Calculated properties

the (0001) Ta(SeO3)F3 surface (space group R-3, #148) was studied in r2SCAN+rVV10, where its surface energy equals 0.1 J m⁻².
Within r2SCAN+rVV10, ordered AlSb0.5As0.5 (space group Pmn2_1, #31) is found to have a total magnetic moment per atom of 0.0 Bohr magnetons per atom.
Sc3ThHfCN4 (space group C2/m) was studied in r²SCAN, where its atomic volume equals 13 Å3/atom.
Within r²SCAN, Sr3Au4Al4 (space group I-43m, #217) is found to have a total magnetic moment per atom of 0.0 Bohr magnetons per atom.
Within r²SCAN, Na3La(O2)3 (space group P2_13, #198) is found to have an enthalpy of formation of -1.6 eV/atom.
Within r2SCAN+rVV10, CsBa3O(N3)2F3 (space group C2/m, #12) is found to have an enthalpy of formation of -1.9 eV/atom.
CsCaYTe3 (space group P2_1/m, #11) was studied in r2SCAN+rVV10, where its bulk elastic modulus equals 33 GPa.
FeNi5Rh2 (space group I4/mmm, #139) was studied in r²SCAN, where its bulk elastic modulus equals 221 GPa.
Within r2SCAN+rVV10, Na2Ba4C12H7 (space group P-6m2, #187) is found to have a shear modulus of 54 GPa and an E of 132 GPa.
Within r²SCAN, Co3Ni2Pd (space group C2/m, #12) is found to have an enthalpy of formation of 0.0 eV/atom.
Ti3C2O (space group P6_3/mmc, #194) was studied in r²SCAN, where its total magnetic moment per atom equals 0.0 Bohr magnetons per atom.
NaCl-type lanthanum monoantimonide was studied in r²SCAN, where its bulk elastic modulus equals 55 GPa. Experiment gives it a bulk modulus of 71.5 GPa (powder, high-pressure X-ray diffraction).
ordered Zr0.5Ti0.5SnO3 (space group R3, #146) was studied in r²SCAN, where its enthalpy of formation equals -2.6 eV/atom.
the (001) SrNd2Co2ThO8 surface (space group P4/mmm, #123) was studied in r²SCAN (remark: may be polar), where its surface energy equals 1.8 J m⁻².
Within r²SCAN, Sc9Ti11Si12 (space group P-62m) is found to have an enthalpy of formation of -0.8 eV/atom.
Within r2SCAN+rVV10, Bi2MgTe4 (space group C2/m) is found to have an enthalpy of formation of -0.4 eV/atom.
strontium monoxide (space group P6_3/mmc, #194) was studied in HSE, where its calculated direct band gap equals 4.95 eV. Measurements on SrO (phase not stated) find a smallest direct gap of 5.79 eV (2 K, at X).
BaHf6N8 (space group P2/c, #13) was studied in r2SCAN+rVV10, where its atomic volume equals 14 Å3/atom.
Within r²SCAN, AuTaWO6 (space group C222_1, #20) is found to have an enthalpy of formation of -2.2 eV/atom.
Within r²SCAN, ScW3N6 (space group P6_3/mcm, #193) is found to have an enthalpy of formation of -0.7 eV/atom.
NaRu11O44(BrO3) (space group P1) was studied in optB86b-vdW, where its total magnetic moment per atom equals 0.0 Bohr magnetons per atom.
Within r²SCAN, the (10-10) Laves phase Mg2Cu3Si surface is found to have a vacuum work function of 4.0 eV.
Within r²SCAN, Ti5Nb4Pt6B18 (space group P-3m1, #164) is found to have an enthalpy of formation of -0.7 eV/atom.
Within r²SCAN, Ho3Sb5O12 (space group I-43m, #217) is found to have a STH binding energy of 0.72 eV and a STH level depth of 1.76 eV.
Cs2ZnO2 (space group Ibam, #72) was studied in r2SCAN+rVV10, where its bulk elastic modulus equals 35 GPa.
Interstitial H in YAuTe2 (space group Cm) was studied in the study of a defect (r2SCAN+rVV10, against HSE06's band edges), where its defect formation energy E_f (E_F at midgap, most favorable chemical potentials) equals 1.24 eV.
C15 HfW2 (space group Fd-3m, #227) was studied in r²SCAN, where its area-averaged γ of the equilibrium crystal shape (ECS) equals 3.28 J m⁻², its Wulff shape flatness equals 1, its elongation of the Wulff shape equals 1, its sphericity of the equilibrium crystal shape equals 0.98 and its energy of formation for a particle 5 nanometres in size equals 0.291 eV/atom.
Pd5Pb3 (space group C2/c, #15) was studied in revTPSS, where its calculated electronic band gap equals 0.0 eV.
Within rev-vdW-DF2, Pb6Zr5Se16 (space group C2/m, #12) is found to have an enthalpy of formation of -1.0 eV/atom.
Within r²SCAN, Th4Ni3Ge (space group Pmm2, #25) is found to have an atomic volume of 22 Å3/atom.
Th3CO4 (space group R-3m, #166) was studied in r²SCAN, where its atomic volume equals 16 Å3/atom.
LiGaAl2O2N2 (space group P-4m2) was studied in HSE, where its total magnetic moment per atom equals 0.0 Bohr magnetons per atom.